* ordered Cd0.25Zn0.75Se0.5S0.25Te0.25 (space group Cmm2): PBE+D3(BJ) theoretical band-gap energy 0.87 eV
* β-Si3N4: HSE06@PBE theoretical band-gap energy 5.71 eV; vs lab value: Si3N4 (amorphous): band gap 5.0 eV (stoichiometric)
* Al (space group I4/mmm): PBE V/N 16.4 Å³ per atom; vs lab value: Al (Fm-3m): volume 16.41 Å³/atom (diffraction)
* alpha-GeSe (space group Pnma), sheet, 1L nanosheet: LDA theoretical minimum direct energy gap 0.861 eV; vs lab value: GeSe (Pnma): smallest direct gap 1.52 eV (nanostructure, 4 layers, diffuse reflectance)
* ordered Si1.5Ge0.5C(100) (space group C2), film thickness 5.0 Å: HSE06@PBE theoretical band-gap energy 0.57 eV
* rock-salt PbTe (space group Fm-3m): PBE ν_VRH 0.245, longitudinal wave speed cL in a polycrystal 2.995 km s⁻¹, transverse acoustic velocity vT in polycrystalline form 1.741 km s⁻¹, ΘD (elastic) 175.1 K; vs lab value: Poisson's ratio 0.27 (cubic, polycrystal, 293 K), longitudinal speed of sound 2910 m/s (rock-salt, ultrasonic), transverse speed of sound 1610 m/s, or 1.61 km/s (rock-salt, ultrasonic), Debye temperature 130 K (calorimetric)
* ordered Zn0.5Cd0.5Ga0.5Al1.5O4 (space group R3m), neutral fluorine interstitial (F_i), supercell of 28 atoms: r2SCAN+rVV10 total magnetization of the cell 1 Bohr magnetons, maximum atom-resolved spin moment 0.595 Bohr magnetons
* alpha-GeTe (space group R3m): PBEsol theoretical minimum direct energy gap 0.737 eV
* ordered MoSe0.5Te1.5 (space group P3m1), antimony incorporated on the selenium sublattice (Sb_Se), sublattice concentration 1/4: rev-vdW-DF2 unit-cell edge length a 3.501 Å, c 13.63 Å, average of the 3 shortest interatomic distances from the doping site 2.738 Å, relative change in volume per atom 0.277 %
* Ca3Au (space group Pnma), (100) surface, 11.7 Å film: rev-vdW-DF2 (remark: doubtful: it includes the strain energy of another functional's geometry) specific surface energy 0.71 J/m²
* GaAs, (110) film, slab thickness of about 10 Å: LDA electron affinity (EA) 4.38 eV
* HgZn4As3 (space group P4/mmm): r2SCAN+rVV10 density of states within about 0.4 eV of the Fermi energy 0.268 states/eV per atom
* IrCoSi4 (space group P4/mmm): r2SCAN V/N 13.8 Å³ per atom
* NbMoN2 (space group P-6m2): r2SCAN+SOC density of states within about 0.4 eV of the Fermi energy 0.409 states/eV per atom
* WO3 (space group R-3c): LDA (remark: doubtful: it includes the strain energy of another functional's geometry) E_f -2.46 eV/atom; vs lab value: WO3 (P21/c): formation enthalpy -842.9 kJ/mol, or -2.184 eV/atom
* ScIn2GaO6(11-20) (space group P-6m2), film thickness 3.4 Å: PBE specific surface energy 0.81 J/m²